Calculated properties

compound & space group & case & theory & remark & result & lab value \\
\hline
FeSn2(CN)6 & P-3 & - & r²SCAN+rVV10 and r²SCAN & - & polaronic electron mass 6.2 m0 & - \\
HfNiPt & P4/nmm, No. 129 & - & r²SCAN & - & principal EFG component Vzz at the Pt site -7.81 ×10²¹ V/m²; electric field gradient asymmetry η at the platinum nucleus 0.00 & - \\
BaCuSF (barium copper sulfur fluoride) & P4/nmm, No. 129 & at the r2SCAN geometry & G0W0 from r²SCAN & - & computed band gap 3.15 eV & band gap = 3.2 eV (298 K, bulk sample, undoped) \\
ordered Ni7Ge0.5Si0.5 & P4/mmm, No. 123 & - & r²SCAN + spin-orbit coupling & - & MAE density -0.21 MJ/m³; magnetocrystalline anisotropy (MCA) -0.018 meV per magnetic atom & - \\
Ta5Mo2 & C2/m & - & r²SCAN & - & ħω of the lowest plasmon 14.56 eV & - \\
TiFeCoGe & F-43m, No. 216 & - & r²SCAN + spin-orbit coupling & - & MAE density -0.60 MJ/m³; magnetocrystalline anisotropy (MCA) -0.091 meV per magnetic atom & - \\
vertical TiNBr/Bi2Te2S heterostructure of monolayers & - & - & r²SCAN+rVV10 with HSE06 band edges & unreliable, as it has next to no gap & conduction band offset (TiNBr relative to Bi2Te2S) -0.194 eV & - \\
La2Pt15Au2 & R-3m, No. 166 & - & r²SCAN & - & principal EFG component Vzz at the Au site 15.1 ×10²¹ V/m²; electric field gradient asymmetry η at the gold nucleus 0.00 & - \\
LiNO3 & R-3c & at 300 K & r²SCAN & - & grain-interior phonon thermal conductivity parallel to a at 100 nm grain size 2.7 W/(m·K); intragranular κ_lat along the b axis (grain size 100 nm) 2.7 W/(m·K); grain-interior phonon thermal conductivity parallel to c at 100 nm grain size 3.0 W/(m·K) & - \\
Cs3Tm2BiTe6 & C2/m, No. 12 & - & HSE06 & 4f levels left out & computed band gap with SOC 1.95 eV; computed lowest direct energy gap with spin–orbit effects 2.02 eV & - \\
NiAuF6 & C2/c, No. 15 & - & r²SCAN+U & - & magnitude of the Au quadrupole coupling constant 378 MHz; frequency of the uppermost Au NQR line 189 MHz & - \\
Ti8Mo2Ir & C2/m & - & r²SCAN & - & magnitude of the Ir quadrupole coupling constant 110 MHz; frequency of the uppermost Ir NQR line 56.5 MHz & - \\
NiIr2Pd & R-3m, No. 166 & - & r²SCAN + spin-orbit coupling & - & μ_orb of Ni (spins ∥ c) 0.037 Bohr magnetons; m_orb(Ni) for M ∥ a 0.012 Bohr magnetons; m_orb(Ir) for M ∥ a -0.013 Bohr magnetons & - \\
Ag4AuZn10 & C2/m, No. 12 & 197Au Mössbauer spectrum & r²SCAN & - & electric quadrupole splitting at the gold nucleus 1.91 mm/s; principal EFG component Vzz at the Au site 17.9 ×10²¹ V/m²; electric field gradient asymmetry η at the gold nucleus 0.22 & - \\
TaMoN & P4/nmm, No. 129 & neutral V_Mo center, at the Mo-rich extreme & r²SCAN & - & formation energy before relaxation 3.44 eV & - \\
CaLaAg & I4mm & - & r²SCAN & - & principal EFG component Vzz at the Ca site -0.49 ×10²¹ V/m²; magnitude of the Ca quadrupole coupling constant 0.483 MHz; frequency of the uppermost Ca NQR line 0.104 MHz; principal EFG component Vzz at the La site -6.27 ×10²¹ V/m² & - \\
NiRhPtAl & I-4m2, No. 119 & - & r²SCAN + spin-orbit coupling & - & m_orb(Al) for M ∥ a -0.002 Bohr magnetons & - \\
ZnHfN2 & I41/amd, No. 141 & electrons in the conduction band & HSE06 + spin-orbit coupling & - & Seebeck coefficient at 600 K and a carrier concentration of 1e+18 cm⁻³ -504 μV/K; Seebeck coefficient at 600 K and a carrier concentration of 1e+19 cm⁻³ -309 μV/K; Seebeck coefficient at 600 K and a carrier concentration of 1e+20 cm⁻³ -141 μV/K & - \\
GdMgCuAs2 & P3m1 & - & r²SCAN + spin-orbit coupling & - & m_orb(Gd) for M ∥ a 0.021 Bohr magnetons; m_orb(Gd) for M ∥ [0.03 0.06 1] 0.020 Bohr magnetons & - \\
Tl2Hg3S4 & C2/c, No. 15 & geometry from r2SCAN plus rVV10 nonlocal correlation & G0W0 and the Wannier-Mott model, for the lowest exciton, which may be dark or indirect & estimated for the indirect exciton, with the direct one at 2.53 eV, and with the binding by the Wannier–Mott model & computed optical gap E_opt 2.39 eV & optical gap = 2.05 eV (at an unstated temperature) \\
FeCoGe4 & I4/mcm, No. 140 & - & r²SCAN + spin-orbit coupling & - & MAE density 1.15 MJ/m³; magnetocrystalline anisotropy (MCA) 0.62 meV per magnetic atom & - \\
Os(0001) on an α-cristobalite-structured SiO2(111) substrate & - & - & r²SCAN+rVV10 & this method failed a lab check: a work of adhesion's change between two substrates & work of separation 0.27 J m-2; metal–substrate work of adhesion Wa (not exceeding 2σ_metal) 0.27 J m-2; Young's contact angle 158 degrees & - \\
hexagonal perovskite barium nickelate & - & Cl_O center, in the growth limit that most favours this defect & r²SCAN with HSE06 band edges & further charges may be stable & energy of formation for net charge +1 with the electron chemical potential at the VBM 0.16 eV & - \\
α-bismuth triborate & - & T = 300 K & r²SCAN & - & a-axis lattice thermal conductivity 9.5 W/(m·K); lattice thermal conductivity along the b axis 3.7 W/(m·K); c-axis lattice thermal conductivity 4.3 W/(m·K) & - \\